Computed values

formula & symmetry & system & theory & remark & result & measured \\
\hline
Mn2Cr5SbO12 & P-1 & - & r²SCAN+U & - & atomic volume 10 Å^3/atom & - \\
triclinic Cu$_{16}$Cd$_7$InCmSn$_7$Te$_{24}$S$_8$ & P1 & - & r²SCAN+rVV10 & - & atomic volume 27 Å^3/atom & - \\
niccolite (nickel arsenide) & - & - & r²SCAN & - & atomic volume 14 Å^3/atom & volume 14.07 Å³/atom (diffraction) \\
CuGa3O6 & Cm & - & r²SCAN+U & - & K$_0$ 172 GPa & - \\
rhombohedral Ca$_8$Sn$_2$Te$_9$ & R$\bar{3}$m & neutral calcium vacancy ($\mathrm{V_{Ca}}$) & r²SCAN & - & change in total cell magnetization due to one vacancy 0.00 μ_B & - \\
orthorhombic KNbTeO$_6$ & Ima2 & - & r²SCAN & - & atomic volume 15 Å^3/atom & - \\
tetragonal niobium pentoxide & P4$_2$/m & - & r²SCAN & - & ΔE$_f$ -2.8 eV atom⁻¹ & Nb2O5 (Ta2O5 type): formation enthalpy -1904 kJ/mol (298 K) \\
cubic Ba$_2$AuBi & Fm$\bar{3}$m & (111)-oriented surface & the study of adsorption in HSE06 (starting from r²SCAN+rVV10's structures) & - & HSE06-calculated oxygen adsorption energy ΔE_O 0.56 eV; HSE06-calculated sulfur adsorption energy ΔE_S -1.66 eV; E$_{ads}$(O) − E$_{ads}$(S) (HSE06) 2.22 eV & - \\
Sc4Os7Ge6 & Im-3m & - & r²SCAN & - & largest local moment 0.17 μ_B; spontaneous magnetization 0.05 T; Fermi-level spin polarization magnitude 12 % & - \\
orthorhombic PtAlO$_4$ & Cmmm & - & r²SCAN & - & atomic volume 10 Å^3/atom & - \\
SrCrN2 & P21/c & - & r²SCAN & - & atomic volume 15 Å^3/atom & - \\
tetragonal MgPd$_2$Ga & P4/mmm & - & r²SCAN & - & calculated density 8.43 g/cm³; formation energy ΔE$_{cp}$ relative to the most competing phases 27 meV atom⁻¹; cohesive energy 3.87 eV atom⁻¹; N(E$_F$) 0.36 per eV per atom & - \\
LaFe4Co5Si4 & I4/mcm & - & r²SCAN & the magnetic order is undecided & magnetization M 0.0 Bohr magnetons per atom & - \\
garnet-type Ca$_3$Zn$_3$Te$_2$O$_{12}$ & - & (110)-oriented surface & r²SCAN & - & E$_{surf}$ 1.3 J m-2 & - \\
ReIrPt & Pnma & - & r²SCAN+rVV10 & - & ΔE$_f$ -0.1 eV atom⁻¹ & - \\
cubic Rb$_2$InGaF$_6$ & Fm$\bar{3}$m & - & r²SCAN & - & rigidity modulus 11 GPa; Young's modulus E 29 GPa & - \\
T′-La2CuO4 & I4/mmm & - & r²SCAN+U+rVV10 & - & atomic volume 14 Å^3/atom & La2CuO4 (Cmce): volume 13.63 Å³/atom (diffraction) \\
triclinic K$_{12}$BaY$_{13}$BiS$_{25}$ & P1 & - & r²SCAN & - & calculated density 3.36 g/cm³; formation energy ΔE$_{cp}$ relative to the most competing phases 21 meV atom⁻¹; cohesive energy 4.86 eV atom⁻¹ & - \\
cubic La$_6$WN$_8$ & Fm$\bar{3}$m & - & r²SCAN & - & magnetization M 0.0 Bohr magnetons per atom & - \\
LiTi17Ta3C14O10 & P-3m1 & (0001) surface & r²SCAN & - & work function Φ 4.2 eV & - \\
CaNi4Sn & F-43m & (100) surface & r²SCAN & on (100), with the saddle 0.14 eV below the gas & dissociative adsorption barrier of gas-phase NH$_3$ (r2SCAN) 0.00 eV & - \\
ScZrIr2 & P4/mmm & (311) surface & r²SCAN & - & E$_{surf}$ 1.9 J m-2 & - \\
B3 beryllium selenide & - & face: (0 0 1) & r²SCAN+rVV10 & - & γ_(001) for the most stable termination 1.12 J m-2 & - \\
tetragonal CoNi$_2$OsIr$_2$Pt$_4$ & P4mm & - & r²SCAN & - & ΔE$_f$ -0.1 eV atom⁻¹ & - \\